Simulation summary

rhombohedral CuTiO$_{2}$ in R$\bar{3}$m, (0001) biaxial strain, ε = +4.5%
functional: PBE
density of states within about 0.2 eV of the Fermi level: 0.817 states/eV per atom
mean Fermi velocity: 2.010 10⁵ m/s

B1 InN
functional: WC+SOC
computed band gap: 0.00 eV
experiment: InN (phase not stated): band gap = 0.7 eV (approximate, revised value)

3C-SiC in F-43m
functional: SevenNet-0 (machine-learned potential)
energy relative to the P63mc (form 1) structure: -1.68 meV/atom

monoclinic HfTi$_{7}$Si$_{7}$Ge in Pm, (001) biaxial strain, ε = +1.5%
functional: PBEsol
volume: 15.3 Å³/atom

gray As in R-3m
functional: LDA
highest zone-centre vibration of the computed cell: 239.5 cm⁻¹

rhombohedral CoNi$_{2}$TeO$_{6}$ in R3
functional: HSE06
magnetic moment: 0.30 μB/atom

TiGeSi2N4O2 in P1, -1.2% uniaxial strain along [010]
functional: PBEsol
energy relative to the unstrained cell: 1.012 meV/atom
uniaxial stress, positive in tension: -1.893 GPa

InSb in Pmmn, -3% uniaxial strain along [010]
functional: PBE
longest distance from Sb to its first shell of neighbours: 3.643 Å
mean transverse strain: 1.777 %

ZrMo3Fe3Si6 in Cmm2, at 10 GPa
functional: SevenNet-0 (machine-learned potential)
remark: not the ground state
volume: 13.4 Å³/atom

hexagonal RbScO$_{2}$ in P6$_{3}$/mmc, (0001) biaxial strain, ε = -4.5%
functional: PET-MAD-S 1.6 (machine-learned potential)
volume: 13.6 Å³/atom
experiment: unstrained RbScO2 (P63/mmc): volume = 14.63 Å³/atom (diffraction)

orthorhombic Cr$_{2}$PI in Pmn2$_{1}$, +2% strain applied along the [001] axis
functional: LDA
magnetic moment: 0.00 μB/atom

GaTe, sheet
functional: PBEsol
remark: without LO-TO splitting
highest zone-center phonon: 283 cm-1